With SevenNet-l3i5 (machine-learned potential), we obtain for orthorhombic Ta3NbO10 (space group Amm2, no. 38) (+0.8% biaxial strain in the (001) plane) an elastic strain energy of 1.189 meV/atom and a half-trace of the in-plane stress tensor (compression negative) of 1.328 GPa.
Calculations on tetragonal Ba2ZrPbO6 (space group I4/m, no. 87) with DFT-PBEsol (remark: doubtful: the cell is unstable against strain in DFT) yield an elastic constant C11 of 226.9 GPa, an elastic constant C12 of 85.99 GPa, an elastic constant C13 of 91.70 GPa, an elastic constant C33 of 262.2 GPa and an elastic constant C44 of -15.49 GPa.
With DFT-PBEsol, we obtain for hexagonal Ru2Ni (space group P63/mmc, no. 194) a V/N of 12.5 Å^3/atom.
With CHGNet 0.3.0 (machine-learned potential), we obtain for diamond cubic Sn a V/N of 36.9 Å^3/atom. When Sn (Fd-3m) is measured, the volume is 34.19 Å³/atom (diffraction).
Calculations on cubic Sc2O3 (space group Ia-3) with CHGNet 0.3.0 (machine-learned potential) yield a V/N of 12.2 Å^3/atom. In experiments on Sc2O3 (Ia-3), the volume is 11.80 Å³/atom (diffraction).
Calculations on monoclinic Au10InBi (space group C2, no. 5) with DFT-PBE yield a D(E) averaged from about 0.4 eV below to about 0.4 eV above E_F of 0.297 states/eV per atom.
Calculations on trigonal In2GaSeS3 (space group P3m1, no. 156) with PBE+D3(BJ) yield a ΔH_f of -0.54 eV per atom.
Calculations on MgZnSi2O6 (space group R3) (-3.6% uniaxial strain along [11-20], other dimensions held) with DFT-PBEsol yield an elastic strain energy of 16.41 meV/atom and a uniaxial stress σ (positive in tension) of -16.76 GPa.
Calculations on a sheet of Hf3S5Te (+3% biaxial strain in its plane) with DFT-r2SCAN (remark: doubtful) yield an EA of 4.84 eV.
Calculations on trigonal In2GaAs3 (space group P3m1, no. 156) with MACE-MPA-0 (machine-learned potential) yield a ΔH_f of -0.26 eV per atom.
With DFT (LDA), we obtain for tetragonal Al2GaAs3 (space group I-4m2, no. 119) (+3% biaxial strain in the (110) plane) a minimum optical phonon frequency ω_min at the Γ point (imaginary modes negative) of 79.09 1/cm.
With rev-vdW-DF2, we obtain for orthorhombic Li2PtO2 (space group Immm, no. 71) a Hill-averaged shear modulus G_H of 45.62 GPa, a Young's modulus (Voigt–Reuss–Hill average) of 117.5 GPa, a polycrystalline Poisson's ratio ν (Hill average) of 0.288, a v_L (polycrystal) of 4.536 km/s and a polycrystalline transverse sound velocity of 2.476 km/s.